Formula & Space group & Case & Functional & Average volume per atom [Å³ per atom] & lab value \\
\hline
In$_{3}$Al$_{2}$Sb$_{4}$As & Imm2 & - & PET-OMat-S (machine-learned potential) & 32.4 & - \\
SrI$_{2}$ & R$\bar{3}$m & - & BEEF-vdW & 50.6 & SrI2 (Pbca): volume = 41.18 Å³/atom (diffraction) \\
HfSnS3Se & Cm & -0.8% uniaxial strain along [010] & rev-vdW-DF2 & 23.6 & - \\
Pd$_{2}$AuMg & P4$_{2}$/mmc & +1.5% uniaxial deformation along [110] & GGA-PBEsol & 15.7 & - \\